Simulation summary

Measurements on unstrained GaN (F-43m) find a highest zone-centre phonon of 552 cm⁻¹. We ran DFT (LDA) on rock salt gallium nitride (under biaxial strain of -3% in the (001) plane) (remark: without LO-TO splitting) and found that its highest-frequency Γ mode without LO–TO splitting is 384 cm⁻¹.

We ran WC on Fe2Co3Ni3 (R-3m, #166) and found that its magnetic moment is 1.51 μB/atom.

When LiLa4AuO8 (Cmmm, #65) is calculated with r²SCAN0, the computed minimum vertical band gap is 3.903 eV.

We ran DFT-PBEsol on TiPt2Se4Te2 (C2/m, #12) and found that its average of the 6 shortest interatomic distances from the Ti site is 2.630 Å.

When magnesium metagermanate (MgGeO3) (C2/m, #12) is calculated with optB88-vdW, the electron band mass is 0.35 m0.

When silica (SiO2) (C2221, #20) (+2% strain applied along the [001] axis) is calculated with DFT-r2SCAN, the maximum first-shell bond length around oxygen is 1.613 Å and the mean strain normal to the load axis is 0.071 %.

We ran LDA (VWN) on ScAl5N6 (C2/m, #12) (remark: doubtful) and found that its electron band mass is 0.48 m0.

When Cd3Cu4O7 (Imm2, #44) is calculated with DFT-r2SCAN, the ρ_calc is 7.166 g/cc, the mean nearest-neighbor separation is 2.013 Å, the lattice parameter a is 3.736 Å, the lattice constant b is 26.72 Å, the c-axis lattice parameter is 3.266 Å and the average of the 4 shortest interatomic distances from the Cu site is 1.949 Å.

When PtPdTe2Se2 (Pm) (+1.2% uniaxial strain along [010]) is calculated with DFT-PBE, the DOS within ~0.2 eV of EF is 0.415 states/eV per atom.

We ran DFT-PBEsol on lithium metathiogermanate (Li2GeS3) (Cmc21, #36) and found that its formation enthalpy is -0.91 eV atom⁻¹.

When B4N3P (R-3m, #166) is calculated with DFT (LDA), the computed minimum vertical band gap is 2.633 eV.

When ordered Sn0.5Ge0.5O2 (P21/c, #14) is calculated with DFT-PBE, the formation enthalpy is -1.60 eV atom⁻¹.

When CoAgGe2 (Pmn21, #31) is calculated with DFT-r2SCAN, the DOS within ~0.2 eV of EF is 0.508 states/eV per atom.

When Sc4AlGaN6 (C2) is calculated with DFT (LDA), the computed bandgap energy is 0.66 eV.

When KLaHf2O6 (P4/mmm, #123) (P = 6 GPa) is calculated with PW91, the computed bandgap energy is 3.46 eV.

When Na3CuI4 (P-43m, #215) is calculated with DFT-PBE (remark: doubtful), the mh* (harmonic average over directions) is 2.393 m0.